In3P2Sb (#36) by DFT-PBEsol => volume per atom 28 A^3/atom
YNiGa2 (#63), (001) face, 13.1 Å film by DFT-r2SCAN => surface energy 1.6 J/m²
Sc5S6 (#12), Mo_{Sc} (site 3 of 3), 1 in 15 by DFT-r2SCAN => density of states within about 0.4 eV of the Fermi energy 0.375 states/eV per atom
2H-MoS2 (#194), Na_{Mo}, 1 in 18 by r²SCAN+D3(BJ) (remark: doubtful: the moment doesn't fit the electron count, so bands are partly filled on this k-mesh) => cell spin magnetic moment 1.13 μB, largest on-site spin moment 0.145 μB
Bi2TeSe3Cl8 (#1) by HSE06+D3 => ρ 3.940 g/cm³, average nearest-neighbor distance 2.560 angstrom, length of lattice vector a 7.256 angstrom, lattice constant b 7.321 angstrom, unit-cell parameter c 8.766 angstrom, average distance from Te to its 2 nearest neighbors 2.489 angstrom
RuCu3Zn4 (#123) by DFT-PBEsol => density of states within about 0.4 eV of the Fermi energy 0.378 states/eV per atom
CuBi3O6 (#10), (110) face, 9.5 Å film by vdW-DF2 (remark: doubtful: it includes the strain energy of another functional's geometry) => surface energy 0.7 J/m²
BaAu3Si (#11), As_{Si}, 1 in 6 by DFT-r2SCAN => length of lattice vector a 4.649 angstrom, lattice constant b 9.217 angstrom, unit-cell parameter c 5.330 angstrom, doped-site bond distance d_avg, averaged over the 6 nearest neighbours 2.729 angstrom, atomic volume change ΔΩ/Ω_0 0.426 %
In2Al5As6Sb (#8), Sn_{Al} (site 1 of 5), 1 in 10 by DFT-HSE06 => computed largest E_g near the Fermi energy 1.014 eV, computed electronic gap between occupied and empty levels 0.000 eV
hexagonal β-CuCNS, Ge_{S}, 1 in 8 by DD-r²SCANH => computed largest E_g near the Fermi energy 1.455 eV, computed electronic gap between occupied and empty levels 0.000 eV [measured: undoped CuCNS (P63mc): band gap 3.6 eV]
PtAuCuIn (#119), Fe_{Pt}, 1 in 8 by DFT-r2SCAN => length of lattice vector a 4.026 angstrom, unit-cell parameter c 7.909 angstrom, doped-site bond distance d_avg, averaged over the 12 nearest neighbours 2.805 angstrom, atomic volume change ΔΩ/Ω_0 -0.164 %
FeBi2HfO6 (P21/c), (010) surface, 9.0 Å film by AM05 => net magnetic moment μ 0.4 μB/atom
CaWO4 (#88), Bi_{Ca}, 1 in 8 by DFT (LDA) (remark: doubtful: it includes the strain energy of another functional's geometry) => energy of substitution 6.4 eV
Ru5PdGa6 (#12), Pb_{Ga} (next to 6 Ga, 1 Pd and 7 Ru), 1 in 12 by optPBE-vdW (remark: doubtful: it includes the strain energy of another functional's geometry) => energy of substitution 2.2 eV
Ba2AuS3 (C2/m), Bi substituting for Au, 1 in 5 by SCAN+rVV10 => density of states within about 0.4 eV of the Fermi energy 0.106 states/eV per atom
ordered AgCNTe0.5S0.5 (#31) by DFT-PBEsol => harmonic mean of the directional hole effective masses 0.507 m_0, enthalpy of mixing ΔH_mix from the Pnnm end members AgCNS and AgCNTe 15.66 meV per atom
K2Pb2O3 (#199) by B1WC => computed largest E_g near the Fermi energy 2.478 eV, computed electronic gap between occupied and empty levels 2.478 eV
In3Ga4P7 (#160) by DFT-r2SCAN => length of lattice vector a 3.990 angstrom, unit-cell parameter c 68.77 angstrom
Ni10HgAu (#12) by DFT-r2SCAN (remark: doubtful) => transverse sound velocity v_t of the polycrystalline aggregate 2.615 km s⁻¹, θ_D from elastic constants 381.3 K
TaReSi (#189), (10-10) face, 11.8 Å film by DFT-r2SCAN => work function Φ 4.6 eV
La2Cu2O5 (Pbam) by DFT-HSE06 => density of states within about 0.4 eV of the Fermi energy 0.190 states/eV per atom
BaZnGa (#62), neutral Zn_{i}, 24-atom cell by r²SCAN+SOC => density of states within about 0.4 eV of the Fermi energy 0.514 states/eV per atom
SrInClBr2 (P21/m), (010) surface, 7.1 Å film by DFT-PBEsol => surface energy 0.2 J/m²
Co3Si (#194), vanadium dopant on a Si site, 1 in 6 by DFT-r2SCAN => density of states within about 0.4 eV of the Fermi energy 1.054 states/eV per atom